First-principles data

barium metavanadate [#21]
functional: DFT (r2SCAN)
computed VBM–CBM gap: 3.15 eV

Li5GaSe4 [#6]
functional: HSEsol
computed lowest direct bandgap: 2.21 eV
mass per unit volume: 3.67 g/cm^3
energy relative to competing phases: 39 meV/atom
measured: Li5GaSe4 (monoclinic Li5GaS4-type, P21/m): band gap 3.2 eV (powder, diffuse reflectance spectroscopy)

Mg2HfBr6 [#156]
functional: r2SCAN+rVV10
volume per atom: 25.3 Å^3/atom

CsKCdO2 [C2/c]
functional: DD-r2SCANH with spin-orbit coupling
computed VBM–CBM gap: 3.79 eV

MnBeAs [#62]
functional: r2SCAN+rVV10
net magnetic moment μ: 0.00 μ_B/atom

Pb2MgBr2F4 [P4mm]
functional: hybrid DFT (HSE06)
computed VBM–CBM gap: 4.20 eV

LiFe2F6 [#5]
functional: r2SCAN+U
net magnetic moment μ: 0.78 μ_B/atom

Zn2Ru(CN)6 [#162]
functional: DFT (r2SCAN)
mass per unit volume: 3.18 g/cm^3
energy relative to competing phases: 204 meV/atom
cohesive energy E_c: 5.45 eV atom⁻¹